Computed values

- Sr₂Ca₂As₂O (#44): SevenNet-0 (machine-learned potential) G_Hill 19.06 GPa, isotropic Young's modulus in the Voigt–Reuss–Hill (VRH) scheme 49.74 GPa
- CoZnCr4O8 (F-43m): PET-OMat-S (machine-learned potential) G_Hill 81.15 GPa, isotropic Young's modulus in the Voigt–Reuss–Hill (VRH) scheme 210.1 GPa, elastic tensor component C11 253.1 GPa, elastic tensor component C12 129.4 GPa, elastic tensor component C44 97.30 GPa, ν (Hill average) 0.295
- TaMo3C4 (Pm-3m): AM05 G_Hill 195.6 GPa, isotropic Young's modulus in the Voigt–Reuss–Hill (VRH) scheme 496.7 GPa, elastic tensor component C12 162.1 GPa, elastic tensor component C44 147.2 GPa
- rock-salt KCl (Fm-3m): revPBE G_Hill 7.99 GPa, isotropic Young's modulus in the Voigt–Reuss–Hill (VRH) scheme 19.93 GPa, elastic tensor component C11 27.30 GPa, elastic tensor component C12 6.02 GPa, elastic tensor component C44 6.59 GPa [experimental value: shear modulus = 9.47 GPa (300 K), Young's modulus = 25 GPa (cubic, 293 K, polycrystalline average calculated from single-crystal elastic data), C11 = 40.9 GPa (single crystal, 298 K, adiabatic), C12 = 6.9 GPa (cubic, single crystal, 298 K, adiabatic), C44 = 6.2 GPa (rock-salt, single crystal, 293 K)]
- Zr₂AlN MAX phase: PET-OMat-S (machine-learned potential) G_Hill 83.43 GPa, isotropic Young's modulus in the Voigt–Reuss–Hill (VRH) scheme 205.4 GPa, elastic tensor component C11 234.7 GPa, elastic tensor component C12 75.95 GPa, elastic tensor component C13 76.87 GPa, elastic tensor component C33 218.0 GPa
- InAlO₃ (#148): MACE-MPA-0 (machine-learned potential) G_Hill 88.28 GPa, isotropic Young's modulus in the Voigt–Reuss–Hill (VRH) scheme 228.7 GPa, elastic tensor component C11 326.1 GPa, elastic tensor component C12 137.0 GPa, elastic tensor component C13 108.2 GPa, elastic tensor component C33 320.2 GPa
- Lu2GaScSe6 (P-6m2): MACE-MPA-0 (machine-learned potential) G_Hill 19.02 GPa, isotropic Young's modulus in the Voigt–Reuss–Hill (VRH) scheme 51.38 GPa, elastic tensor component C11 79.99 GPa, elastic tensor component C12 56.36 GPa, elastic tensor component C13 40.87 GPa, elastic tensor component C33 80.42 GPa
- PdCo₃GeSi₃ (#6): SevenNet-l3i5 (machine-learned potential) G_Hill 47.36 GPa, isotropic Young's modulus in the Voigt–Reuss–Hill (VRH) scheme 129.2 GPa
- delafossite AuAlO₂ (#166): SevenNet-0 (machine-learned potential) G_Hill 57.28 GPa, isotropic Young's modulus in the Voigt–Reuss–Hill (VRH) scheme 155.2 GPa, elastic tensor component C11 255.3 GPa, elastic tensor component C12 93.44 GPa, elastic tensor component C13 126.7 GPa, elastic tensor component C33 475.3 GPa
- anatase TiO₂: MACE-MPA-0 (machine-learned potential) G_Hill 55.65 GPa, isotropic Young's modulus in the Voigt–Reuss–Hill (VRH) scheme 151.0 GPa, structural energy difference relative to the C2/m form 5.19 meV atom⁻¹, ν (Hill average) 0.357, aggregate compressional wave velocity V_P 8.174 km/s, v_t (polycrystal) 3.856 km/s [experimental value: TiO2 (phase not stated): Young's modulus = 283 GPa (298 K, isotropic average from single-crystal elastic constants); TiO2 (rutile, P42/mnm): shear modulus = 110 GPa (298 K), Poisson's ratio = 0.29 (isotropic polycrystalline average), longitudinal speed of sound = 9.21 km/s, transverse speed of sound = 5.15 km/s (polycrystal)]
- V₅HfCN₅ (#156): PET-OMAD-S (machine-learned potential) G_Hill 153.0 GPa, isotropic Young's modulus in the Voigt–Reuss–Hill (VRH) scheme 390.2 GPa, elastic tensor component C11 475.9 GPa, elastic tensor component C12 204.5 GPa, elastic tensor component C13 190.6 GPa, elastic tensor component C33 481.8 GPa
- Mo₂TiN₃ (#10): PET-OMAD-S (machine-learned potential) G_Hill 74.90 GPa, isotropic Young's modulus in the Voigt–Reuss–Hill (VRH) scheme 207.2 GPa, ν (Hill average) 0.383, aggregate compressional wave velocity V_P 7.009 km/s, v_t (polycrystal) 3.051 km/s, Debye temperature from elastic constants 481.1 K
- Cd₅Zn₅S₂Se₈ (#8): Stillinger-Weber (force field) G_Hill 32.11 GPa, isotropic Young's modulus in the Voigt–Reuss–Hill (VRH) scheme 82.42 GPa
- In₂GaSb₃ (#44): DFT (PBEsol) G_Hill 23.44 GPa, isotropic Young's modulus in the Voigt–Reuss–Hill (VRH) scheme 59.98 GPa, ν (Hill average) 0.279, empirical Vickers hardness estimate 3.540 GPa, aggregate compressional wave velocity V_P 3.677 km/s, v_t (polycrystal) 2.035 km/s
- In₃AlBi₄ (#156): RPBE (remark: doubtful) G_Hill 14.53 GPa, isotropic Young's modulus in the Voigt–Reuss–Hill (VRH) scheme 37.42 GPa, elastic tensor component C11 50.38 GPa, elastic tensor component C12 21.86 GPa, elastic tensor component C13 15.36 GPa, elastic tensor component C33 57.87 GPa
- perovskite RbMnF₃ (#221): DFT (PBE) (remark: not the ground state) G_Hill 27.64 GPa, isotropic Young's modulus in the Voigt–Reuss–Hill (VRH) scheme 72.04 GPa, elastic tensor component C11 99.76 GPa, elastic tensor component C12 41.56 GPa, elastic tensor component C44 26.71 GPa, largest local magnetic moment (spin contribution) 4.228 μB [experimental value: shear modulus = 34.1 GPa, C11 = 117.4 GPa (single crystal, 300 K, sound velocity), C12 = 42.1 GPa (single crystal, 298 K, adiabatic), C44 = 31.9 GPa (at 300 K, by continuous-wave ultrasonic transmission)]